First-principles data

NiI (space group F-43m) by r²SCAN+rVV10 → formation energy 0.14 eV/atom
trigonal hafnium molybdate (space group P-3m1) by HSE → net magnetic moment 0.00 μB/atom
CsLu3O5 (cesium lutetium oxide) (space group Cmcm) by r²SCANh → volume 15.6 Å³/atom
ICl3 (space group P-1) by diffusion Monte Carlo on cohesion (with LDA's fixed nodes, against r²SCAN+rVV10) → correction by diffusion Monte Carlo to the cohesive energy -0.16 eV per atom
Heusler AlZrPd2 by GGA-PBE → formation energy -0.81 eV/atom
SmMgScO4 (samarium magnesium scandium oxide) (space group Pnma) by r²SCAN (remark: 4f levels left out) → calculated band gap 3.52 eV
Na2Y2SnTe5 (sodium yttrium tin telluride) (space group R3m) by r²SCAN → density 5.05 g/cm³, energy above competing phases 14 meV/atom, cohesive energy 3.81 eV/atom
double perovskite barium magnesium tungstate by GGA-PBE → volume 13.7 Å³/atom; vs measured: volume = 13.32 Å³/atom (diffraction)